Calculated properties

formula  symmetry  case  theory  remark  result  measured
Cd4SnGe3As8  I-4m2  -  DFT (r2SCAN)  -  density of states within about 0.4 eV of the Fermi energy 0.174 states/eV per atom; mixing energy relative to CdGeAs2 and CdSnAs2 in the P-4m2 structure 4.834 meV per atom  -
Mg1 Rh4 Se8 (0 0 1) surface  F-43m, no. 216  film thickness 15.6 Å  DFT (LDA)  -  work function φ 5.60 eV  -
Al2 Se3  Cmc21, no. 36  -  DFT (LDA)  -  CBM effective mass 0.48 m0  -
YCoC  P42/mmc  O substituting for C, 1 in 8  HSEsol  doubtful  total spin magnetic moment of the cell 13.39 μB  -
Ta2W3TiC6  P4mm  Sn substituting for Ta (site 2 of 2), 1 in 8  DFT (r2SCAN)  -  lattice constant a 3.112 angstrom; cell length c 13.22 angstrom; mean dopant–neighbour distance over the 6 closest atoms 2.223 angstrom; atomic volume change ΔΩ/Ω0 0.931 %  -
Na2Sb2SeS3  Pm  -  LAK  -  CBM effective mass 0.30 m0  -
Al1 N1 V2  R-3m, no. 166  neutral vanadium-on-Al antisite, relative to the pure elements, supercell of 28 atoms  DFT-PBEsol  -  defect formation energy -0.20 eV  -
La2AgCu  Pmc21  (110) surface, 11.0 Å film  DFT (r2SCAN)  -  density of states within about 0.2 eV of the Fermi energy 1.014 states/eV per atom  -
Ba2 Ge1 Pd1 (11-20) surface  R3m, no. 160  film thickness 4.5 Å  hybrid DFT (HSE06)  doubtful: it includes the strain energy of another functional's geometry  surface formation energy 0.54 J m-2  -
Ni3 Pt1 (0 1 0) surface  C2/m, no. 12  film thickness 3.9 Å  hybrid DFT (HSE06)  doubtful: the cells may be in different spin or electronic states, so their differences needn't come from the stated change  net magnetization 0.76 μB/atom  -
Pd3 Pt2  I4/mmm, no. 139  neutral Pd vacancy (VPd) (next to 8 Pd and 4 Pt), 25-atom cell, Pd-rich growth conditions  r2SCAN+SOC  doubtful: it includes the strain energy of another functional's geometry  defect formation energy 1.21 eV  -
Al1 Nb1 Ni2  P63/mmc, no. 194  Ga at the Al position (GaAl), 1 in every 8 substituted  OFR2  doubtful: it includes the strain energy of another functional's geometry  ΔE_sub 0.25 eV  -
Au1 Fe1 Pd2 (1 1 0) surface  P4/mmm, no. 123  film thickness 5.9 Å  DFT-PBEsol  -  net magnetization 0.96 μB/atom  -
Mn2AlB2 MAB phase  Cmmm  -  DFT (r2SCAN)  -  density of states within about 0.4 eV of the Fermi energy 0.391 states/eV per atom; degree of spin polarisation around EF 45.37 %; max. atomic spin moment ms 0.537 μB  ordered moment = 0.71 μB (for Mn, 1.6 K, neutron powder diffraction)
Sb4 Se1 Te5 (1 0 0) surface  Imm2, no. 44  film thickness 8.7 Å  DFT-PBEsol  -  work function φ 4.23 eV  -
Cd1 Hg1 Se4 Zn2  Pm, no. 6  -  DFT-PBEsol  doubtful: the gap is so narrow that the bands may be inverted  hole effective mass (harmonic mean over directions) 0.090 m0  -
O6 Rh1 Ru1 Sr2  R-3, no. 148  Sc at the Sr position (ScSr), 1 in every 6 substituted  MACE-MPA-0 (machine-learned potential)  -  ΔE_sub -1.36 eV  -
Al5 As1 P1 Sb3 (0 1 0) surface  Imm2, no. 44  film thickness 8.4 Å  DFT-PBEsol  -  conduction band minimum below the vacuum level 4.31 eV  -
Ga1 Mg2  R32, no. 155  neutral B interstitial (B_{i}), 24-atom cell, Ga-rich growth conditions  DFT (r2SCAN)  doubtful  defect formation energy 1.13 eV  -
Mn4 Ti3 V1  P4/mmm, no. 123  neutral Mn-on-vanadium antisite (Mn_{V}), 32-atom simulation cell  DFT (r2SCAN)  doubtful: the average over energy may be far from the value at the Fermi level itself, and can even change the other way  density of states within about 0.4 eV of the Fermi energy 0.925 states/eV per atom  -
Al1 Fe1 La2 O6  I4/m, no. 87  neutral Fe vacancy (VFe), relative to the pure elements, supercell of 40 atoms  DFT-PBEsol  not the ground state; doubtful  defect formation energy 2.44 eV  -
Mo4 Nb1 P6 Ta1  P-6m2, no. 187  As at the P position (AsP) (next to 3 Mo and 3 Ta), 1 in every 18 substituted  optB88-vdW  doubtful: it includes the strain energy of another functional's geometry  ΔE_sub 0.94 eV  -
S3 Se1 Sn1 W1 (1 1 0) surface  Imm2, no. 44  film thickness 10.2 Å  r2SCAN+SOC  -  surface formation energy 0.26 J m-2  -
C1 Mo1 W1 (10-10) surface  P-3m1, no. 164  film thickness 10.5 Å  hybrid DFT (HSE06)  -  work function φ 3.73 eV  -